Simulation summary

When NaLiCuF6 (P-31c, no. 163) is calculated with PBEsol, the volume per atom is 12.1 Å3/atom.

When Cd2HgS2Te (Cm) (at 1 GPa) is calculated with HSE06, the volume per atom is 28.1 Å3/atom.

When GeCl2Br2 (C2/c) (at 3 GPa) is calculated with r2SCAN+D3(BJ), the volume per atom is 25.7 Å3/atom.

We ran r2SCAN on Ti3VC3N (R3m, no. 160) and found that its volume per atom is 9.6 Å3/atom.

We ran r2SCAN on Ag10Te4SeS (C2) (at 4.5 GPa) and found that its volume per atom is 23.3 Å3/atom.

When TiCo4Al5 (P4/mmm, no. 123) is calculated with r2SCAN, the volume per atom is 12.2 Å3/atom.

We ran SevenNet-l3i5 (machine-learned potential) on RuGa2 (Fddd, no. 70) and found that its volume per atom is 14.5 Å3/atom.

We ran PBEsol on TiW2Mn (P4/nmm, no. 129) and found that its volume per atom is 14.3 Å3/atom.

When ScAgIn2 (Fm-3m, no. 225) is calculated with MACE-MPA-0 (machine-learned potential), the volume per atom is 21.5 Å3/atom.

As measured, unstrained Mn4Si7 (P-4c2) has a volume of 12.12 Å³/atom (diffraction). We ran r2SCAN on higher manganese silicide Mn4Si7 (+0.8% [001] uniaxial strain) and found that its volume per atom is 11.7 Å3/atom.

We ran PBEsol on CaHfO3 (P6_3/mmc, no. 194) and found that its volume per atom is 13.9 Å3/atom.

Measurements on unstrained CaGe2O5 (P1) find a volume of 11.28 Å³/atom (diffraction). When titanite-type CaGe2O5 (C2/c, no. 15) (-1.2% isotropic strain within the (100) plane) is calculated with PBEsol, the volume per atom is 11.2 Å3/atom.